Computed values

At the CHGNet 0.3.0 (machine-learned potential) level, α-quartz silica (P3_221) shows a mean atomic volume of 13.8 Å3/atom. In experiments on it, the volume is 12.58 Å³/atom (298 K, diffraction).

According to MACE-MPA-0 (machine-learned potential), KNaTe (Pnma) has a mean atomic volume of 34.3 Å3/atom. In the lab, it shows a volume of 33.78 Å³/atom (diffraction).

At the PET-OMat-S (machine-learned potential) level, NbNiAl2 (I-4m2) shows a mean atomic volume of 14.8 Å3/atom.

At the GGA-PBE level, CdZnSeTe (R3m) shows a mean atomic volume of 30.0 Å3/atom.

At the PET-OMAD-S (machine-learned potential) level, silicon-XII shows a mean atomic volume of 17.6 Å3/atom. As measured, Si (Fd-3m) has a volume of 20.02 Å³/atom (diffraction).

According to r2SCAN meta-GGA, Cd2V2O7 (C2/m) has a mean atomic volume of 14.2 Å3/atom. In the lab, Cd2V2O7 (P-1) shows a volume of 12.79 Å³/atom (296 K, diffraction).

At the PET-OMAD-S (machine-learned potential) level, Ta5NbC3N3 (Amm2) shows a mean atomic volume of 11.6 Å3/atom.

At the r²SCAN+rVV10 level, Cs4Ag3AuO4 (Fmm2) shows a mean atomic volume of 26.2 Å3/atom.

At the PET-OMat-S (machine-learned potential) level, BAlAsSb (Cm) shows a mean atomic volume of 21.3 Å3/atom.

At the EAM (force field) level, NiCu (C2/m) shows a mean atomic volume of 11.5 Å3/atom.

According to GGA-PBE, chalcopyrite zinc tin antimonide has a mean atomic volume of 32.7 Å3/atom.

At the GGA-PBE level, YNbO4 (Cmmm) shows a mean atomic volume of 13.4 Å3/atom. Experiment gives YNbO4 (C2/c) a volume of 12.22 Å³/atom (diffraction).

According to GFN1-xTB (tight binding), Ga2AlInAs3Sb (Pmm2) has a mean atomic volume of 24.6 Å3/atom.

According to PET-OMAD-S (machine-learned potential), PtIr (R-3m) has a mean atomic volume of 14.5 Å3/atom.

According to MACE-MPA-0 (machine-learned potential), wolframite-type ScTaO4 (P2/c) has a mean atomic volume of 12.0 Å3/atom.

According to GGA-PBEsol, LaB2O4Br (P-1) has a mean atomic volume of 13.9 Å3/atom.